Compound & Space group & Case & Functional & Remark & Result & measured \\
\hline
pyrochlore Mn2In2O7 & - & neutral antisite Mn on the In sublattice (MnIn), 44-atom simulation cell, with respect to the elemental phases & GGA-PBE & doubtful: it includes the strain energy of another functional's geometry & formation energy -0.1 eV & - \\
ordered In0.5AlGa0.5O3 & No. 146 & - & PBE0@PBE & - & calculated band gap 5.2 eV & - \\
BiSbSe2Te & No. 160 & 2D slab, 2-layer & DFT-LDA & - & calculated band gap 0.5 eV & bulk BiSbSe2Te (tetradymite solid solution, R-3m): band gap 0.3 eV (77 K, scanning tunneling spectroscopy) \\
Ge3SiO8 & Pmmm & - & MACE-MPA-0+D3(BJ) (machine-learned potential) & - & volume 9 Å³/atom & - \\
ordered Cd0.5Hg0.5S(11-20) surface & No. 160 & film thickness 4.2 Å & GGA-PBE & - & electron affinity 4.2 eV & - \\
beta-Ti3Au & Pm-3n & Pt substituting for Au, 1 in 8 & DFT-LDA & - & density of states within about 0.4 eV of the Fermi level 1.167 states/eV per atom & - \\
ordered AlP0.2As0.6Sb0.2 & No. 160 & - & HSE06+D3(BJ)-ATM & - & calculated widest gap near the Fermi level 1.190 eV; calculated gap between filled and empty levels 1.190 eV & - \\
ε-GaTe & P-6m2 & sheet, 2 layers & r2SCAN+rVV10 & doubtful & electron affinity 3.9 eV & - \\